1. trigonal HfSn2O6 [P-31m, #162], -1.2% uniaxial strain along [0001]: N12 total energy per atom referenced to zero strain 0.951 meV atom⁻¹, uniaxial normal stress (compression negative) -1.892 GPa
2. monoclinic ordered PbSi0.5Ge1.5 [Cm, #8], at 6 GPa: r2SCAN volume per atom 25.3 Å3/atom
3. SrCu2SiS3Se [P1], +1.6% biaxial strain in the (001) plane: rev-vdW-DF2 theoretical bandgap energy 1.39 eV
4. In2YSi2 [I4/mmm], on the lattice of Mg2YSi2: r2SCAN ⟨dNN⟩ 2.604 angstrom, mean In-site bond distance (CN = 8) 2.853 angstrom
5. orthorhombic RuB [Immm, #71]: PBEsol λe-ph 0.219, electronic mean free path ℓ at room temperature 17.84 nm
6. Si2Se3 [R-3m]: rVV10 lowest zone-centre optic mode frequency (negative when imaginary) -53.88 cm-1
7. tetragonal BSi2P [I-42d, #122], +1.2% uniaxial strain along [100]: r2SCAN50 theoretical bandgap energy 2.88 eV
8. CaZnSn [P4/nmm]: HSE06 DOS near EF (about ±0.2 eV) 0.144 states/eV per atom
9. monoclinic Si2Se3O [C2, #5]: PBEsol total (electronic + ionic) dielectric constant 8.0
10. cubic Y3GaN [Pm-3m, #221]: rev-vdW-DF2 DOS near EF (about ±0.2 eV) 0.374 states/eV per atom
11. rhombohedral PtTe [R3m, #160]: r2SCAN volume per atom 22.6 Å3/atom [measured: PtTe (P63/mmc): volume = 19.93 Å³/atom (diffraction)]
12. TiZrGe [Ima2]: MS0 (remark: doubtful: it includes the strain energy of another functional's geometry) formation energy from the elements -0.68 eV atom⁻¹
13. HgGaAlSeTe3 [P1]: HSEsol theoretical lowest direct bandgap 1.900 eV, harmonic average of the effective mass of holes over crystal directions 0.283 mₑ, arithmetic mean of the Voigt and Reuss shear moduli 19.69 GPa, Hill-averaged Young's modulus 49.44 GPa, Poisson's ratio (Hill) 0.256, longitudinal wave velocity of the polycrystalline aggregate 3.157 km s⁻¹
14. cubic ordered Mg0.75Zn0.25O [Pm-3m, #221], -1.5% uniaxial strain along [111]: G0W0+BSE refractive index n at 589 nm with electron-hole interaction 1.811
15. tetragonal Ca4PbO5 [I4/m, #87]: TM electron effective mass 0.87 mₑ
16. SnHgS2 [P3m1]: PBEsol (remark: without LO-TO splitting) ω_max(Γ) 342 cm-1